Computed values

## zinc-blende CdSe (110) surface (F-43m, #216), thickness t = 8.7 Å
r2SCAN results
calculated minimum direct band gap: 1.778 eV
experiment: bulk CdSe (sphalerite, F-43m): band gap 1.7 eV (300 K, direct)

## TaPbSe2 (P-6m2), (11-20) surface, 6.8 Å film
LDA results
remark: doubtful
density of states N(E) averaged over approximately EF ± 0.2 eV: 0.354 states/eV per atom

## NbFeSb (F-43m), Zr substituting for Nb, 25% Zr
PBE results
unit cell dimension a: 6.001 Å
avg. dopant–NN distance (4 neighbors): 2.659 Å
atomic volume change ΔΩ/Ω0: 2.263 %

## monoclinic WSeS (C2/m, #12), freestanding sheet, 2L
PBE0@PBE results
calculated bandgap energy: 2.45 eV
experiment: WSeS (P3m1): optical gap 1.9 eV (film, 1 layer, 0 K, photoluminescence)

## rhombohedral ordered In0.6Ga0.4As0.2Sb0.8 (11-20) surface (R3m, #160), thickness t = 9.0 Å
revPBE+D3(BJ) results
ionization potential: 4.46 eV

## orthorhombic ordered Zr0.5Ti0.5Si2 (110) surface (F222, #22), thickness t = 6.4 Å
PBE results
density of states N(E) averaged over approximately EF ± 0.2 eV: 0.532 states/eV per atom

## In2SeS (R3m), sheet, 1 layer
PBE0@PBE results
remark: doubtful
ionization potential: 7.16 eV

## rhombohedral Bi2TeI (R-3m, #166), bromine at the tellurium position (Br_Te), 12.5% Br doping
PBE+D3(BJ) results
remark: doubtful: the moment doesn't fit the electron count, so bands are partly filled on this k-mesh
net μ_spin per cell: 0.553 μB
max. atomic spin moment ms: 0.045 μB

## trigonal BeBr2 (P3_121, #152), neutral bromine-site vacancy (V_Br), Be-rich limit, 27-atom supercell
PBE results
E_form: 2.58 eV

## wurtzite HgS
PBEsol results
volume: 25.5 A^3/atom
experiment: HgS (F-43m): volume 25.05 Å³/atom (diffraction)

## trigonal Co2NiSi6 (10-10) surface (P-3m1, #164), thickness t = 9.8 Å
PBEsol results
work function φ: 5.00 eV

## GeSb2S4 (R3m), neutral S vacancy (site 2 of 4), 28-atom cell
HSEsol results
calculated largest Eg near the Fermi energy: 0.509 eV
calculated energy of the lowest unoccupied state relative to the highest occupied state: 0.509 eV

## Hf3VN4 (Cmmm)
PBEsol results
density of states N(E) averaged over approximately EF ± 0.4 eV: 0.377 states/eV per atom
spin polarization around the Fermi energy: 2.67 %
max. atomic spin moment ms: 0.896 μB

## AlPO4 (P21), (001) surface, 9.0 Å film
PBE+D3 results
ionization potential: 7.81 eV

## orthorhombic PtSi (Pnma), (001) surface, 11.8 Å film
PBEsol results
γ_surf: 1.72 J m⁻²

## wurtzite MgTe (P6_3mc, #186), neutral magnesium interstitial (Mg_i), Te-rich limit, 36-atom supercell
r2SCAN+D4 results
remark: doubtful: it includes the strain energy of another functional's geometry
E_form: 4.45 eV